Ba2La2ZnW2O12 (R-3) by HSEsol => calculated largest gap near EF 4.699 eV, calculated energy gap between occupied and unoccupied states 4.699 eV; vs lab value: band gap 3.75 eV (powder, diffuse reflectance)
MnSr2Si2O7 (No. 113) by PBEsol => calculated largest gap near EF 1.585 eV, calculated energy gap between occupied and unoccupied states 1.585 eV